## ScZrGa2 (Pmmm)
MACE-MPA-0 (machine-learned potential) results
remark: without LO-TO splitting
highest Γ-point phonon frequency: 208 cm⁻¹

## HfSiC2 (R3m)
PET-OMat-S (machine-learned potential) results
remark: without LO-TO splitting
highest Γ-point phonon frequency: 762 cm⁻¹

## LaIn3 (Pm-3m), lattice parameters set to LuIn3 values
DFT (PBEsol) results
remark: without LO-TO splitting
highest Γ-point phonon frequency: 179 cm⁻¹

## FeCoF4 (Cmmm), -1.6% uniaxial strain along [010]
DFT (PBE) results
remark: without LO-TO splitting
highest Γ-point phonon frequency: 445 cm⁻¹

## ScAlO3 (R3m)
SevenNet-0 (machine-learned potential) results
remark: without LO-TO splitting
highest Γ-point phonon frequency: 671 cm⁻¹

## zinc-blende InP (F-43m), -1% biaxial strain in the (001) plane
DFT (PBE) results
remark: without LO-TO splitting
highest Γ-point phonon frequency: 288 cm⁻¹
experimental value: unstrained InP (zinc blende, F-43m): highest zone-centre phonon = 305 cm⁻¹ (single crystal, 300 K, Raman scattering)

## Na2Al2SiPb (P4mm)
PET-OMat-S (machine-learned potential) results
remark: without LO-TO splitting
highest Γ-point phonon frequency: 309 cm⁻¹

## GeSi7 (Pm)
PET-OMat-S (machine-learned potential) results
remark: without LO-TO splitting
highest Γ-point phonon frequency: 496 cm⁻¹